First-principles data

PET-OMAD-S (machine-learned potential) gives HfTi3Si8 in Pmm2, orthorhombic an atomic volume of 14.4 A^3/atom. DFT (r2SCAN) gives MgZn2O3 in P3m1, trigonal an atomic volume of 11.9 A^3/atom. DFT-PBE predicts that Tm2CoAl2Ge4 in Cmce, orthorhombic has an atomic volume of 17.7 A^3/atom. MACE-MPA-0 (machine-learned potential) gives BaPbZr2O6 in P4mm, tetragonal an E_form of -2.96 eV per atom. WC gives tetragonal BaTiO3 (under biaxial strain of +1% in the (100) plane, other dimensions fixed) an energy relative to the unstrained structure of 2.468 meV atom⁻¹ and an average in-plane stress (tensile positive) of 2.939 GPa. DFT (LDA) predicts that PtPdSi2 in P4/mmm has an electronic DOS in a window of about ±0.2 eV centered on the Fermi energy of 0.376 states/eV per atom and an average electron speed at the Fermi level of 8.038 10⁵ m/s. PET-OMat-S (machine-learned potential) gives Fe6Co5Ni in Cmmm, orthorhombic an E_form of -0.03 eV per atom. DFT-PBEsol gives HfO2 in P6_222, hexagonal a total energy with respect to the rutile-type structure of 347.6 meV atom⁻¹. Experiment gives Ta (Im-3m) a volume of 18.01 Å³/atom (diffraction). DFT (LDA) predicts that α-Ta has an atomic volume of 17.3 A^3/atom. DFT-PBE predicts that Zn3InAlO6 in R3m, rhombohedral has a me* of 0.23 m₀. PET-MAD-S 1.6+D3(BJ) (machine-learned potential) predicts that AlBAs2 in P-6m2 (remark: doubtful: it relaxed to a cell whose proportions differ from the given one's by over 8%) has an atomic volume of 23.0 A^3/atom. PBEsol+SOC predicts that PbSiCl6 in P312, trigonal (remark: doubtful) has a hole effective mass (harmonic mean over directions) of 2.634 m₀.